cubic perovskite SrSiO3 by HSE06 -> calculated largest gap near EF 4.695 eV, calculated occupied-unoccupied gap 4.695 eV
SnPbO3 (R-3c, No. 167), silicon-for-tin substitution, substituted fraction x = 1/6 by DD-RSH-CAM -> calculated largest gap near EF 3.512 eV, calculated occupied-unoccupied gap 3.512 eV; vs observed: undoped SnPbO3 (Fd-3m): band gap = 2.8 eV (powder, UV-vis diffuse reflectance)